{"formula": "ZnSiN2", "sg": "P21/c, #14", "case": "-1.5% biaxial strain parallel to (001)", "xc": "DFT-LDA", "volume [Å³/atom]": 10.4}
{"formula": "Fe2YBGe", "sg": "Cmcm, #63", "xc": "DFT (PBE)", "volume [Å³/atom]": 14.3}
{"formula": "Pb3CGe2", "sg": "Cm, #8", "xc": "DFT (PBEsol)", "volume [Å³/atom]": 26.7}
{"formula": "zirconium nitride Zr3N", "sg": "R-3c, #167", "xc": "r2SCAN meta-GGA", "volume [Å³/atom]": 18.2}
{"formula": "Si4CSn3", "sg": "Pm, #6", "xc": "r2SCAN+rVV10", "volume [Å³/atom]": 21.8}
{"formula": "Co2NiAs2Cl2", "sg": "Cm, #8", "xc": "DFT (PBEsol)", "volume [Å³/atom]": 15.7}
{"formula": "Al5GaP3As3", "sg": "P3m1, #156", "case": "at a pressure of 2 GPa", "xc": "GFN1-xTB (tight binding)", "volume [Å³/atom]": 21.1}
{"formula": "Ga7PAs6", "sg": "R3m, #160", "case": "-3.6% biaxial strain parallel to (0001)", "xc": "PET-MAD-S 1.6 (machine-learned potential)", "volume [Å³/atom]": 21.2}
{"formula": "TiSn2Se6", "sg": "R-3", "case": "-0.5% biaxial strain in the (0001) plane", "xc": "PBE+D3(BJ)", "volume [Å³/atom]": 23.8}
{"formula": "rock-salt ZrN", "case": "under uniaxial strain of +1.5% in the [001] direction", "xc": "revPBE", "volume [Å³/atom]": 12.4, "observed": "unstrained ZrN (Fm-3m): volume = 11.99 Å³/atom (diffraction)"}
{"formula": "nickel nitride Ni4N", "sg": "Pm-3m, #221", "xc": "DFT-LDA", "volume [Å³/atom]": 9.6}
{"formula": "cadmium zinc telluride CdZnTe2", "sg": "P3m1, #156", "xc": "PW91", "volume [Å³/atom]": 33.5}
{"formula": "cubic ZrO2", "sg": "Fm-3m, #225", "case": "at a pressure of 6 GPa", "xc": "DFT-LDA", "volume [Å³/atom]": 10.5, "observed": "ZrO2 (Fm-3m) at ambient pressure: volume = 10.99 Å³/atom (diffraction)"}
{"formula": "In7PAs6", "sg": "R3, #146", "xc": "DFT (PBEsol)", "volume [Å³/atom]": 27.8}
{"formula": "Zn3Ge3P4F4", "sg": "Imm2", "case": "at 6 GPa", "xc": "DFT (PBE)", "volume [Å³/atom]": 15.6}
{"formula": "defect chalcopyrite In2CdTe4", "sg": "I-4, #82", "xc": "DFT (PBEsol)", "volume [Å³/atom]": 34.2, "observed": "volume = 34.10 Å³/atom (diffraction)"}
{"formula": "ZrPtS4", "sg": "P2/m", "case": "+1% uniaxial strain along [001]", "xc": "PBE+D3(BJ)", "volume [Å³/atom]": 19.8}
{"formula": "Lu", "sg": "P63/mmc, #194", "case": "at a pressure of 4 GPa", "xc": "DFT (PBEsol)", "volume [Å³/atom]": 25.7, "observed": "Lu (P63/mmc) at ambient pressure: volume = 29.50 Å³/atom (diffraction)"}
{"formula": "indium gallium telluride In3GaTe4", "sg": "P3m1, #156", "case": "-1% biaxial strain parallel to (0001)", "xc": "r2SCAN+D3(BJ)", "volume [Å³/atom]": 34.0}
{"formula": "AsTe", "sg": "Fm-3m, #225", "xc": "DFT-LDA", "volume [Å³/atom]": 24.4}
{"formula": "SnGeO4", "sg": "P21/c, #14", "case": "+0.75% biaxial strain parallel to (100)", "xc": "rigid-ion Morse (force field)", "volume [Å³/atom]": 10.7}
{"formula": "WRuN", "sg": "P4/nmm", "case": "+1.2% uniaxial strain along [100]", "xc": "r2SCAN meta-GGA", "volume [Å³/atom]": 11.6}
{"formula": "In2NP", "sg": "P3m1, #156", "xc": "PET-MAD-S 1.6+D3(BJ) (machine-learned potential)", "volume [Å³/atom]": 20.0}
{"formula": "LaNi2As2", "sg": "I4/mmm", "xc": "MACE-MPA-0 (machine-learned potential)", "volume [Å³/atom]": 17.4}